DFT results

Formula, Symmetry, System, experimental value, Theory, Remark, Result
Pd2B, P-3m1, -, -, "r2SCAN, for the best-conducting or the mean polarisation", -, ħω_p of the lowest plasmon (most conductive polarisation or polarisation average) 10.49 eV
Li2PrBr3, "R3m, #160", -, -, r2SCAN+rVV10, 4f levels left out, computed E_g 0.00 eV
LiNbO3-type magnesium titanate, -, -, -, DFT-PBEsol, -, net spin moment 0.00 μB per atom
monoclinic iron germanide, -, -, -, "r2SCAN, from the Fermi surface", -, ⟨ω_p⟩ 4.48 eV
AlNbO4 (aluminum niobate), "I41md, #109", temperature: 300, "AlNbO4 (C2/m): thermal conductivity 2 W/(m K) (polycrystal, 90.6% dense, 298 K, laser flash with DSC heat capacity)", Boltzmann equation in r2SCAN, -, isotropic average of the lattice thermal conductivity at 300 K at the r2SCAN level 6.3 W/(m K)
Lu3Ag2AuO6, C2/m, -, -, DFT-r2SCAN, -, net spin moment 0.00 μB per atom
GaGeSe, "P-3m1, #164", -, -, r2SCAN+rVV10, -, ρ_calc 5.10 g/cm3; energy relative to the most stable decomposition products 9 meV/atom; E_coh 3.71 eV atom⁻¹
Rb7Ag3W2O8, Cm, -, -, the Bethe-Salpeter equation (on r2SCAN's bands), -, "BSE binding energy of the lowest singlet exciton 0.628 eV; first bright exciton energy above S_1 126 meV; energy of the first non-dark singlet exciton relative to the lowest singlet 0.000 meV; total oscillator strength per unit volume of the lowest-energy bright exciton 0.63 per nm³; oscillator strength f of the lowest-energy bright exciton, maximized over light polarization 1.9 per nm³; exciton singlet–triplet splitting 481.0 meV"
YAsS, "P4/nmm, #129", -, -, DFT-r2SCAN, -, net spin moment 0.00 μB per atom
PtBr2, R-3, -, "PtBr2 (phase not stated): formation enthalpy -82 kJ/mol, or -0.283 eV/atom (298 K)", r2SCAN+rVV10, -, heat of formation -0.20 eV atom⁻¹
Zr5Ge3, P63/mcm, -, "band gap 0 eV (metallic, no gap)", DFT-r2SCAN, -, computed E_g 0.00 eV
CaNbO2N, I4cm, -, -, DFT-r2SCAN, -, volume 12.4 Å^3/atom